Simulation summary

bcc Fe, +4.5% isotropic strain within the (111) plane / PBEsol / unit-cell parameter a 2.849 angstrom / density 8.046 g cm⁻³ / average nearest-neighbour interatomic distance 2.358 angstrom / minimum first-shell coordination distance d_min of Fe 2.358 angstrom / longest Fe–neighbour distance in the first coordination sphere 2.502 angstrom / out-of-plane strain normal to (111) -2.233 % [measured: unstrained Fe (bc cubic, Im-3m): density = 7.86 g/cm³ (293 K); unstrained Fe (bcc, Im-3m): a = 2.866 Å (powder XRD)]
Mo2Co (Fm-3m), 6 GPa / PBEsol / unit-cell parameter a 5.617 angstrom / density 9.402 g cm⁻³ / average nearest-neighbour interatomic distance 2.432 angstrom / minimum first-shell coordination distance d_min of Co 2.432 angstrom / longest Co–neighbour distance in the first coordination sphere 2.432 angstrom / relative volume variation -2.451 %
ordered Sn0.5Ge0.25Si0.25 (P3m1), +1.5% isotropic strain within the (0001) plane / PBE / unit-cell parameter a 4.392 angstrom / unit-cell parameter c 7.081 angstrom / density 4.746 g cm⁻³ / average nearest-neighbour interatomic distance 2.664 angstrom / minimum first-shell coordination distance d_min of Sn 2.648 angstrom / longest Sn–neighbour distance in the first coordination sphere 2.701 angstrom
PtSb2 (P-3m1) / PBE+D3(BJ) / unit-cell parameter a 3.898 angstrom / unit-cell parameter c 5.264 angstrom / density 10.52 g cm⁻³ / average nearest-neighbour interatomic distance 2.692 angstrom [measured: PtSb2 (geversite, Pa-3): density = 10.97 g/cm³ (X-ray density)]
PtPdSi2 (Pmn21), -3% strain applied along the [100] axis / LDA / unit-cell parameter a 3.421 angstrom / unit cell dimension b 5.597 angstrom / unit-cell parameter c 6.031 angstrom / density 10.29 g cm⁻³ / average nearest-neighbour interatomic distance 2.422 angstrom / minimum first-shell coordination distance d_min of Pd 2.417 angstrom
B2 CoAl (Pm-3m) / PBEsol / unit-cell parameter a 2.823 angstrom / density 6.342 g cm⁻³ / average nearest-neighbour interatomic distance 2.445 angstrom [measured: a = 2.85 Å (CsCl type), density = 6.14 g/cm³ (B2, from lattice parameters)]
Sr2ZrTiO6 (Amm2), 8 GPa / PBEsol / unit-cell parameter a 7.848 angstrom / unit cell dimension b 5.638 angstrom / unit-cell parameter c 5.667 angstrom / density 5.435 g cm⁻³ / average nearest-neighbour interatomic distance 2.053 angstrom / minimum first-shell coordination distance d_min of Sr 2.618 angstrom
K2LiCrF6 (Fm-3m) / PBE+U / unit-cell parameter a 8.124 angstrom
TiSi (Cmmm) / PBEsol / unit-cell parameter a 3.631 angstrom / unit cell dimension b 4.101 angstrom / unit-cell parameter c 3.787 angstrom / density 4.474 g cm⁻³ / average nearest-neighbour interatomic distance 2.623 angstrom / minimum first-shell coordination distance d_min of Si 2.623 angstrom [measured: TiSi (Pnma): density = 4.21 g/cm³ (X-ray)]
SnWS5 (C2) / PBEsol / unit-cell parameter a 15.17 angstrom / unit cell dimension b 7.289 angstrom / unit-cell parameter c 9.580 angstrom / density 3.386 g cm⁻³ / average nearest-neighbour interatomic distance 2.293 angstrom / cell angle beta (conventional cell) 121.0 °
Mo2SeTe3 (P3m1), -0.75% biaxial strain in the (0001) plane / rev-vdW-DF2 / unit-cell parameter a 3.449 angstrom / unit-cell parameter c 13.84 angstrom / density 7.609 g cm⁻³ / average nearest-neighbour interatomic distance 2.667 angstrom / minimum first-shell coordination distance d_min of Mo 2.562 angstrom / longest Mo–neighbour distance in the first coordination sphere 2.727 angstrom
Sn3CGe2 (I-4m2) / PBEsol / unit-cell parameter a 4.048 angstrom / unit-cell parameter c 17.41 angstrom / density 5.976 g cm⁻³ / average nearest-neighbour interatomic distance 2.450 angstrom / minimum first-shell coordination distance d_min of Ge 2.583 angstrom / longest Ge–neighbour distance in the first coordination sphere 2.593 angstrom
δ2-MoN / PBEsol / unit-cell parameter a 2.830 angstrom / unit-cell parameter c 5.647 angstrom / density 9.320 g cm⁻³ / average nearest-neighbour interatomic distance 2.160 angstrom [measured: MoN (hexagonal): density = 9.2 g/cm³ (298 K)]
α-LiAlO2 (R-3m), +1.5% biaxial strain in the (0001) plane / PBEsol / unit-cell parameter a 2.845 angstrom / unit-cell parameter c 14.13 angstrom / density 3.314 g cm⁻³ / average nearest-neighbour interatomic distance 1.978 angstrom / minimum first-shell coordination distance d_min of O 1.931 angstrom / longest O–neighbour distance in the first coordination sphere 2.121 angstrom [measured: unstrained LiAlO2 (α, NaHF2 type, R-3m): a = 2.801, c = 14.214 Å; unstrained LiAlO2 (α, R-3m): density = 3.4 g/cm³ (theoretical density)]
ordered W0.5Mo0.5Se2 (P-3m1) / rev-vdW-DF2 / unit-cell parameter a 3.302 angstrom / unit-cell parameter c 26.11 angstrom / density 8.022 g cm⁻³ / average nearest-neighbour interatomic distance 2.543 angstrom
SrHfNi4Si4 (C2/m) / PBEsol / unit-cell parameter a 10.26 angstrom / unit cell dimension b 3.890 angstrom / unit-cell parameter c 7.819 angstrom / density 7.046 g cm⁻³ / average nearest-neighbour interatomic distance 2.384 angstrom / cell angle beta (conventional cell) 112.1 °